Crystal & Symmetry & experimental value & Method & Result \\
\hline
CsScI3 & P63/mmc & - & r2SCAN+rVV10 & volume 39.3 Å³ per atom \\
Cs2RbGdI6 & R3, rhombohedral & - & PBE & largest atomic moment 6.91 μB; magnetisation 0.14 T; lead of parallel spins over the best other order 0.0 meV per magnetic atom \\
thallous perrhenate & I41/a, tetragonal & TlReO4 (P21/c): volume 18.22 Å³/atom (diffraction) & r2SCAN+rVV10 & volume 17.5 Å³ per atom \\
FeSiF6 & P-1 & - & r2SCAN+U & volume 11.4 Å³ per atom \\
MnHfO2F2 & I41md, tetragonal & - & r2SCAN+U & largest altermagnetic splitting 0.29 eV; mean altermagnetic splitting 0.054 eV; lead of the best altermagnetic order over the best other 0.6 meV per magnetic atom \\
FePdF5 & C2221 & - & a study of an altermagnet's splitting in HSE06 (with r2SCAN+U's k-mesh correction) & mean altermagnetic splitting in HSE06 0.050 eV \\
elpasolite dipotassium sodium aluminum hexafluoride & - & - & r²SCAN & shear modulus 34 GPa; Young's modulus 84 GPa \\
ZrTi4N5 & R-3m & - & r²SCAN & energy of formation -1.91 eV per atom \\
CuMnO2 & C2/m & bulk modulus 116 GPa (monoclinic distorted delafossite, powder, synchrotron XRD in diamond anvil cell) & r²SCAN & bulk modulus 129 GPa \\
YScNiAl2 & C2/m, monoclinic & - & r²SCAN & energy of formation -0.50 eV per atom \\
HgNbO3 & R-3, rhombohedral & - & r2SCAN+U & net moment 0.00 μB per atom \\
LuRu3B2 & P6/mmm, hexagonal & volume 12.88 Å³/atom (diffraction) & r²SCAN & volume 12.8 Å³ per atom \\